DFT results

Calculations on ScTiIr (Pnma) with r2SCAN-L (remark: doubtful: it includes the strain energy of another functional's geometry) yield a formation energy per atom of -0.8 eV/atom.
Calculations on a neutral manganese vacancy in MnNi₂Zn (P4/mmm) (32 atoms/cell) with PBEsol+DMFT yield a maximum PM-phase persistent d-shell moment of 3.603 Bohr magnetons and an instantaneous d-shell moment (maximum over sites) of 3.731 Bohr magnetons.
With HSE, we obtain for AuAg₃In₂ (P3m1) a density of states within about 0.4 eV of the Fermi energy of 0.278 states/eV per atom.
With MS-PBEl, we obtain for a lead dopant on a chromium site in TaCr₂ (Fd-3m) (substituted fraction x = 1/16) a density of states within about 0.4 eV of the Fermi energy of 0.850 states/eV per atom.
With r2SCAN+SOC, we obtain for the (100) surface plane of BaMgAg (I4/mmm) (9.4 Å thick layer) a vacuum work function of 2.6 eV.
With BLYP, we obtain for Ba2BiTaO6 (C2/m) a calculated widest band gap in the vicinity of the Fermi level of 2.586 eV and a calculated electronic gap between occupied and empty levels of 2.586 eV. In the lab, Ba2BiTaO6 (R-3) shows a band gap of 3.2 eV (film, 40 nm, optical absorption).
With PET-OMat-S (machine-learned potential), we obtain for Zr₂ZnSi (Amm2) a formation energy per atom of -0.6 eV/atom.
Calculations on the (001) surface plane of Pd₂B (Pnnm) (6.2 Å thick layer) with BEEF-vdW (remark: doubtful) yield a density of states within about 0.2 eV of the Fermi energy of 0.446 states/eV per atom.
Calculations on BaFe₂P₂O₈ (R-3) with GAM yield a net magnetic moment μ of 0.6 μ_B/atom.
Calculations on the (110) surface plane of YSc₂Al (P4mm) (11.7 Å thick layer) with HSEsol yield a vacuum work function of 3.1 eV.
With HSE, we obtain for the (100) surface plane of Sc₅AsSe₄ (Immm) (7.6 Å thick layer) a vacuum work function of 3.4 eV.
Calculations on YIrGe (Pnma) with r2SCAN+SOC (remark: doubtful: it includes the strain energy of another functional's geometry) yield a formation energy per atom of -1.0 eV/atom.
Calculations on Cd₆S₅Se (C222) with HSE yield a calculated widest band gap in the vicinity of the Fermi level of 1.971 eV and a calculated electronic gap between occupied and empty levels of 1.971 eV.
With HSE, we obtain for TiNiAl₅ (P4/mmm) a density of states within about 0.4 eV of the Fermi energy of 0.353 states/eV per atom.
Calculations on Zr substituting for Ti in Tl3TiOF5 (P1) (1 in 4) with GGA-PBEsol yield a substitution energy of -0.9 eV.
Calculations on MgPbF₆ (R-3) with HSE yield a calculated electronic gap between occupied and empty levels of 5.442 eV.
Calculations on the (010) surface of Cd2SeTe (Pmn21) (8.9 Å film) with BLYP yield a surface energy γ of 0.2 J m-2.
Calculations on ordered MgZr₀.₅Ti₀.₅ (P4mm) with EAM (force field) (remark: doubtful: it relaxed to a cell whose proportions differ from the given one's by over 8%) yield a G_Hill of 27.82 GPa, a Hill-averaged Young's modulus of 73.88 GPa, a C11 of 130.6 GPa, a C12 of 34.75 GPa, a C13 of 57.44 GPa and a C33 of 86.61 GPa.
With LDA, we obtain for neutral interstitial gallium in Zn₂Cr₃GaSe₈ (R-3m) (28-atom host supercell, chemical potentials taken from the elemental phases) (remark: not the ground state; doubtful: it includes the strain energy of another functional's geometry) a formation energy E_f of 1.0 eV.
Calculations on a neutral copper interstitial defect in Fr₂NiCl₆ (Fm-3m) (36 atoms/cell) with optB88-vdW+U (remark: doubtful) yield a net magnetic moment of the simulation cell (spin only) of 0.999 Bohr magnetons and a max. atomic spin moment ms of 1.173 Bohr magnetons.
With LC-ωPBE, we obtain for a neutral Cd-on-Te antisite (next to 4 Cd) in Cd3ZnSe2Te2 (Pmm2) (32-atom cell) a calculated widest band gap in the vicinity of the Fermi level of 4.716 eV and a calculated electronic gap between occupied and empty levels of 4.716 eV.
Calculations on an aluminum dopant on a zinc site (site 1 of 3) in Cd₃HgZn₃Te₇ (R3m) (substituted fraction x = 1/9) with GGA-PBEsol (remark: doubtful) yield a substitution energy of 0.8 eV.
With GGA-PBEsol, we obtain for a (110)-cut slab of IrCoCuAl (thickness of about 8 Å, with substitution of the outermost Al by Ru) a vacuum work function of 5.2 eV.
With HISS, we obtain for the (101) surface plane of Lu₂Au₂Sn (P4₂/mnm) (10.5 Å thick layer) a vacuum work function of 3.8 eV.